According to DFT (PBEsol), ScInS2 (space group R-3m) (remark: without LO-TO splitting) has a highest Γ-point phonon frequency of 316 cm-1.
At the rVV10 level, HfS2 (space group Fd-3m) (remark: without LO-TO splitting) shows a highest Γ-point phonon frequency of 324 cm-1. In experiments on HfS2 (1T, P-3m1), the highest zone-centre phonon is 340.2 cm⁻¹ (300 K, Raman scattering).